With LDA, we obtain for Zr2Al4C5 in R-3m, rhombohedral an average DOS within approximately ±0.4 eV of the Fermi level of 0.168 states/eV per atom.
With vdW-DF-cx, we obtain for Co2B in I4/mcm, tetragonal an average DOS within approximately ±0.4 eV of the Fermi level of 1.087 states/eV per atom, a spin polarization around the Fermi energy of -47.74 % and a maximum atom-resolved spin moment of 0.916 μ_B. Measurements on it find an ordered moment of 0.8 μB (tetragonal CuAl2-type, for Co).